DFT results

compound, space group, experiment, theory, result
Zr4InC2Se, P-6m2, -, DFT-PBEsol, formation energy -1.06 eV/atom
GaInS3, "P63/mmc, hexagonal", GaInS3 (P61): band gap = 2.73 eV (imaging spectroscopic ellipsometry), vdW-DF3-opt2, theoretical band gap 0.00 eV